DFT results

| Compound | Space group | Case | experiment | Method | Result |
|---|---|---|---|---|---|
| Sc2SbTe | R3m, No. 160 | - | - | mBEEF | formation energy -1.10 eV per atom |
| SrTlB2O6 | R-3, No. 148 | - | - | OFR2 | volume 13.0 Å3/atom |
| CoI3 | R-3, No. 148 | at 3 gigapascals | - | r²SCAN+rVV10 | lowest optical phonon frequency at Γ (imaginary shown as negative) 70.14 1/cm |
| CaIr3B | Pm-3m | - | - | r²SCAN | formation energy -0.36 eV per atom |
| Ga2AsN | Pmc21, No. 26 | - | - | PBEsol | volume 16.3 Å3/atom |
| InGaAl3As5 | Imm2 | - | - | r²SCAN+SOC | orientationally averaged effective hole mass (harmonic average) 0.207 m_e |
| ZnAl2Se4 | I-4 | - | volume 23.58 Å³/atom (diffraction) | PBEsol | volume 23.6 Å3/atom |
| InAl3N3As | Pm, No. 6 | - | - | LDA | calculated band-gap energy 0.00 eV |